Simulation summary

We ran GFN1-xTB (tight binding) on AuNb<sub>7</sub> (#123) (P = 16 GPa) (remark: doubtful: it relaxed to a cell whose proportions differ from the given one's by over 8%; without LO-TO splitting) and found that its top zone-centre optical mode is 287 cm⁻¹. When GePt<sub>3</sub>Si<sub>2</sub>Zr<sub>3</sub> (#44) is calculated with GLLB-SC (remark: doubtful), the effective mass of electrons is 0.93 m0. When InGa3Te3S (P3m1) (+1% biaxial strain in the (0001) plane) is calculated with PBEsol+D3(BJ), the computed band gap E<sub>g</sub> is 0.4 eV. When AgAuIn2Se4 (I-4) is calculated with r2SCAN, the crystal density is 6.337 g/cm^3, the mean distance to the closest neighbouring atom is 2.621 Å, the unit-cell edge length a is 6.108 Å, the lattice constant c is 11.95 Å and the mean bond length between the In site and its 4 nearest neighbours is 2.617 Å. When Al<sub>4</sub>As<sub>3</sub>N (#38) (+3% equibiaxial strain in (010), other strain components zero) is calculated with PBEsol, the lowest zone-center optical phonon frequency (negative if imaginary) is -107.2 cm⁻¹. Experiment gives PbO2 (β, P42/mnm) an optical gap of 1.7 eV. When lead(IV) oxide (#12) is calculated with HSE06, the computed band gap E<sub>g</sub> is 0.7 eV. We ran PBEsol on ordered Mg<sub>0.25</sub>Hg<sub>0.5</sub>Zn<sub>0.25</sub>Se (#160) and found that its bulk modulus B<sub>0</sub> is 52 GPa. When InGa4AlP6 (P3m1) is calculated with r2SCAN (remark: without LO-TO splitting), the top zone-centre optical mode is 462 cm⁻¹. When SrYAgTe3 (Cmcm) is calculated with TASK, the computed band gap E<sub>g</sub> is 1.8 eV. We ran PBEsol on BaSrMgP2 (Cm) and found that its mean atomic volume is 28 Å3/atom. When Ta2NbAsSb2 (Amm2) is calculated with PBEsol, the θ<sub>D</sub> from the mean sound velocity is 346.0 K. We ran GAM on Cr<sub>3</sub>S<sub>6</sub>V (#148) (remark: not the ground state) and found that its mean atomic volume is 18 Å3/atom. Measurements on unstrained WSe2 (P63/mmc) find a thermal conductivity of 2.45 W/(m K) (along c, 295 K, time-domain thermoreflectance) and a thermal conductivity of 40 W/(m K) (in the basal plane, 295 K, time-domain thermoreflectance). When 2H-tungsten diselenide (#194) (uniaxial [11-20] strain of +3%) is calculated with rev-vdW-DF2, the lowest zone-center optical phonon frequency (negative if imaginary) is 21.17 cm⁻¹, the direction-averaged lattice contribution to the thermal conductivity at room temperature is 32.31 W/(m·K), the lattice thermal conductivity perpendicular to the c axis at room temperature is 47.41 W/(m·K), the lattice contribution to the c-axis thermal conductivity at room temperature is 2.105 W/(m·K) and the isotopically pure lattice thermal conductivity κ<sub>pure</sub> at room temperature, averaged over x, y and z is 34.47 W/(m·K). We ran GW (G0W0 from r²SCAN) on AsPSr<sub>3</sub> (#59) and found that its computed lowest direct band-gap energy E<sub>dir</sub> is 1.650 eV. In the lab, SiO2 (P3221) shows a volume of 12.56 Å³/atom (diffraction). When silicon dioxide (#82) is calculated with MACE-MPA-0+D3(BJ) (machine-learned potential), the mean atomic volume is 16 Å3/atom. We ran r2SCAN on ordered Cs<sub>0.5</sub>Rb<sub>0.5</sub>CdBi (#99) (constrained to the CsRbMg<sub>2</sub>Bi<sub>2</sub> lattice) and found that its lowest zone-center optical phonon frequency (negative if imaginary) is 11.68 cm⁻¹. We ran r²SCAN+D3(BJ)-ATM on Br<sub>3</sub>I (#2) (P = 1 GPa) and found that its computed band gap E<sub>g</sub> is 1.1 eV. When GaB2 (P6/mmm) is calculated with LDA, the density of states within about 0.4 eV of the Fermi energy is 0.158 states/eV per atom and the highest Gamma-point phonon wavenumber of the calculated cell is 903.3 cm⁻¹. We ran PBEsol on AgMg<sub>2</sub>Pt (#123) and found that its bulk modulus B<sub>0</sub> is 101 GPa. When D03 Mg<sub>3</sub>Y is calculated with vdW-DF-cx (remark: doubtful: the k-mesh, or the interpolation on it, may be too coarse), the density of states within about 0.2 eV of the Fermi energy is 0.466 states/eV per atom and the Fermi velocity averaged over the Fermi surface is 6.341 10⁵ m/s. When lithium aluminum telluride (#140) is calculated with SG4 (remark: without LO-TO splitting), the top zone-centre optical mode is 335 cm⁻¹. We ran LDA on aluminium niobate (#109) (remark: doubtful: it includes the strain energy of another functional's geometry) and found that its energy per atom referenced to the C2/m structure is 44.50 meV atom⁻¹. When PtAg3 (Pm-3m) (+2% biaxial strain in the (111) plane) is calculated with PBEsol, the lowest zone-center optical phonon frequency (negative if imaginary) is 107.6 cm⁻¹. We ran PBEsol on PPt<sub>5</sub>Zn (#123) (remark: without LO-TO splitting) and found that its top zone-centre optical mode is 350 cm⁻¹. Experiment gives unstrained Mg3BN3 (P63/mmc) a volume of 12.46 Å³/atom (diffraction). When magnesium boron nitride (#123) (uniaxial [001] strain of +1.2%) is calculated with LDA, the mean atomic volume is 10 Å3/atom. We ran PBE0 on Al<sub>2</sub>In<sub>2</sub>N<sub>7</sub>Sc<sub>3</sub> (#166) (remark: without LO-TO splitting) and found that its top zone-centre optical mode is 738 cm⁻¹. When TiGe (P63/mmc) is calculated with HISS+SOC, the computed band gap E<sub>g</sub> is 0.0 eV. When Cs<sub>2</sub>HgSe<sub>2</sub> (#139) is calculated with r2SCAN (remark: without LO-TO splitting), the top zone-centre optical mode is 259 cm⁻¹. When ordered Sn<sub>1.5</sub>Si<sub>1.5</sub>Pb (#156) is calculated with HSE06, the bulk modulus B<sub>0</sub> is 50 GPa. When MgOSr<sub>3</sub> (#221) is calculated with LDA (remark: without LO-TO splitting), the top zone-centre optical mode is 203 cm⁻¹. In experiments on unstrained Cu0.8Ni0.2 (alloy), the band gap is 0 eV (metallic, no gap). We ran PBEsol on Cu<sub>4</sub>Ni (#12) (constrained to the Cu<sub>4</sub>Al lattice) and found that its computed band gap E<sub>g</sub> is 0.0 eV. When CuF<sub>2</sub>K (#166) is calculated with PBEsol (remark: doubtful), the hole effective mass (harmonic mean over directions) is 5.476 m0.